Simulation summary

Within DFT-PBEsol, H4MnAs3NS6 (R3) (+2.25% biaxial strain in the (0001) plane, other dimensions held) is found to have a largest on-site spin moment of 4.196 Bohr magnetons, an energy relative to the unstrained structure of 4.006 meV atom⁻¹ and an average in-plane stress (σxx + σyy)/2 (tensile > 0) of 1.568 GPa.
monoclinic ferric niobate (P2/c) was studied in DFT-PBEsol, where its largest on-site spin moment equals 3.964 Bohr magnetons.
MnPtO3 (manganese platinum oxide) (R-3) was studied in DFT (r2SCAN), where its largest on-site spin moment equals 4.401 Bohr magnetons.
In the lab, unstrained LiLa2RuO6 (P21/c) shows an ordered moment of 2.2 μB (for Ru, give or take 0.2, by neutron diffraction). Within hybrid DFT (HSE06), LiLa2RuO6 (lithium lanthanum ruthenium oxide) (C2/m) (-3.6% biaxial strain in the (001) plane, other dimensions held) is found to have a largest on-site spin moment of 2.081 Bohr magnetons, an energy relative to the unstrained structure of 32.20 meV atom⁻¹ and an average in-plane stress (σxx + σyy)/2 (tensile > 0) of -12.63 GPa.
FeIr2 (P-3m1) (spins 120° spiral) was studied in AM05, where its largest on-site spin moment equals 2.242 Bohr magnetons.
Within HISS, Ca2CrO3Br (P4/nmm) (remark: not the ground state) is found to have a largest on-site spin moment of 2.486 Bohr magnetons.
Within DFT-PBEsol, uranium nitride chloride (UNCl) (P4/nmm) (+3% uniaxial strain along [001], other dimensions held) is found to have a largest on-site spin moment of 1.552 Bohr magnetons, an energy relative to the unstrained structure of 2.183 meV atom⁻¹ and a longitudinal stress in uniaxial tension (+) or compression (−) of 1.313 GPa.
Within r²SCAN+rVV10, Sr2FeCuO4 (strontium iron copper oxide) (C2/m) (at 1.5 GPa) is found to have a largest on-site spin moment of 2.552 Bohr magnetons.